{"compound": "tetragonal MoAl", "space_group": "I41/amd", "method": "r2SCAN", "crystal density [g/cm3]": 6.854, "average nearest-neighbor distance ⟨dNN⟩ [Å]": 2.684, "unit cell dimension a [Å]": 4.382, "unit-cell parameter c [Å]": 6.203, "shortest interatomic distance involving Mo [Å]": 2.684}
{"compound": "monoclinic Ga2S3", "system": "[001]–[010] shear strain: +1.12%", "method": "HSE06", "electron effective mass m* [m_0]": 0.28}
{"compound": "orthorhombic C4H10N2O4", "space_group": "P212121", "system": "external pressure of 2 GPa", "method": "r2SCAN+D3(BJ)", "remark": "without LO-TO splitting", "top zone-centre optical mode [1/cm]": 3580}
{"compound": "rhombohedral AlInO3", "space_group": "R3c", "system": "-1.5% (0001) biaxial strain", "method": "r2SCAN", "unit cell dimension a [Å]": 5.064, "unit-cell parameter c [Å]": 13.48, "crystal density [g/cm3]": 6.318, "average nearest-neighbor distance ⟨dNN⟩ [Å]": 1.914, "minimum distance from In to its nearest neighbors [Å]": 2.086, "longest In–neighbour distance in the first coordination sphere [Å]": 2.262}
{"compound": "monoclinic Ti7Ir", "space_group": "P2/m", "method": "AM05", "D(E) averaged from about 0.2 eV below to about 0.2 eV above EF [states/eV per atom]": 1.620}
{"compound": "Rb2AgRuF6", "space_group": "Fm-3m", "method": "BLYP", "total magnetic moment per atom [μ_B/atom]": 0.10}
{"compound": "rhombohedral NbMn2CuO6", "space_group": "R3", "method": "r2SCAN+rVV10", "formation energy [eV/atom]": -2.11}
{"compound": "orthorhombic AlB3N4", "space_group": "Amm2", "method": "r2SCAN", "electron effective mass m* [m_0]": 0.63}
{"compound": "Ti3MoRu3Co", "space_group": "P4mm", "system": "+2% biaxial strain in the (100) plane", "method": "LDA", "total magnetic moment per atom [μ_B/atom]": 0.14}
{"compound": "rhombohedral BC2V6", "space_group": "R-3", "system": "-1% (0001) biaxial strain", "method": "PBEsol", "D(E) averaged from about 0.2 eV below to about 0.2 eV above EF [states/eV per atom]": 0.798, "energy relative to the unstrained structure [meV per atom]": 3.814, "mean biaxial stress (tension positive) [GPa]": -5.282}
{"compound": "monoclinic Ta2Ti2Se7Te", "space_group": "Pm", "system": "-1% (001) biaxial strain", "method": "r2SCAN+D3(BJ)", "volume [Å³/atom]": 22.3}
{"compound": "orthorhombic NiMgO2", "space_group": "Pmmm", "method": "r2SCAN", "formation energy [eV/atom]": -2.09}
{"compound": "tetragonal AlScMgTe4", "space_group": "I-4", "system": "+0.5% axial strain in the [110] direction", "method": "r2SCANh", "computed smallest direct gap [eV]": 2.583}
{"compound": "α-VSr2O4", "system": "+0.75% (001) biaxial strain", "method": "r2SCAN", "total magnetic moment per atom [μ_B/atom]": 0.14}
{"compound": "trigonal Zn6TeS5", "space_group": "P31m", "method": "HSE06", "computed electronic band gap [eV]": 2.96}
{"compound": "orthorhombic PbCs2Te2", "space_group": "Ibam", "system": "biaxially strained by +2.4% in the (001) plane, cell otherwise fixed", "method": "r2SCAN+rVV10", "computed electronic band gap [eV]": 1.87}
{"compound": "orthorhombic AlIr2Pt3", "space_group": "Cmmm", "method": "PBEsol", "formation energy [eV/atom]": -0.26}
{"compound": "tetragonal Sn6CoLa", "space_group": "P4/mmm", "system": "external pressure of 0.5 GPa", "method": "r2SCAN", "volume [Å³/atom]": 26.1}
{"compound": "monoclinic C6H6IN", "space_group": "P21/m", "method": "r2SCAN+D3(BJ)", "remark": "doubtful", "electron effective mass m* [m_0]": 4.83}
{"compound": "rhombohedral Cd3Mg2S3Te2", "space_group": "R3m", "method": "TASK", "computed smallest direct gap [eV]": 1.565}
{"compound": "monoclinic MoTa2Te3S3", "space_group": "Cm", "method": "rev-vdW-DF2", "formation energy [eV/atom]": -0.70}
{"compound": "tetragonal ZnCu3Ni4", "space_group": "I4/mmm", "method": "WC", "remark": "doubtful: the average over energy may be far from the value at the Fermi level itself, and can even change the other way", "D(E) averaged from about 0.2 eV below to about 0.2 eV above EF [states/eV per atom]": 1.268}
{"compound": "AuIn3Sb2Te2", "space_group": "P-4m2", "method": "PBEsol", "crystal density [g/cm3]": 6.412, "average nearest-neighbor distance ⟨dNN⟩ [Å]": 2.775, "unit cell dimension a [Å]": 4.584, "unit-cell parameter c [Å]": 12.82, "mean distance between the gold site and the 4 closest atoms [Å]": 2.711}
{"compound": "orthorhombic Ga2AsSb", "space_group": "Aem2", "method": "PBEsol", "ΔE vs. I-42d order [meV per atom]": 2.350}
{"compound": "trigonal Bi2Pb7", "space_group": "P-31m", "system": "-0.8% (0001) biaxial strain", "method": "MVS", "remark": "doubtful: the k-mesh, or the interpolation on it, may be too coarse", "D(E) averaged from about 0.2 eV below to about 0.2 eV above EF [states/eV per atom]": 0.613}
{"compound": "tetragonal PbSiAs2", "space_group": "I-42d", "method": "HSEsol", "computed electronic band gap [eV]": 0.22}
{"compound": "Ag5Cu4", "space_group": "I4/mmm", "method": "EAM (force field)", "remark": "without LO-TO splitting", "top zone-centre optical mode [1/cm]": 225}
{"compound": "tetragonal Cu2ScLuO2Se2", "space_group": "P4mm", "method": "SevenNet-0+D3(BJ) (machine-learned potential)", "volume [Å³/atom]": 14.7}
{"compound": "orthorhombic AgCNS", "space_group": "Pnnm", "method": "HSE06", "volume [Å³/atom]": 21.7, "observed": "volume = 20.16 Å³/atom (diffraction)"}
{"compound": "tetragonal Sn5Fe", "space_group": "I4/mcm", "method": "HSE12", "volume [Å³/atom]": 25.2}
{"compound": "Ti2ZnGa3", "space_group": "Cmmm", "method": "PBEsol", "θD from elastic constants [K]": 453.6}
{"compound": "Fe2ZnAl", "space_group": "I4/mmm", "system": "no spin", "method": "PBEsol", "volume [Å³/atom]": 11.8}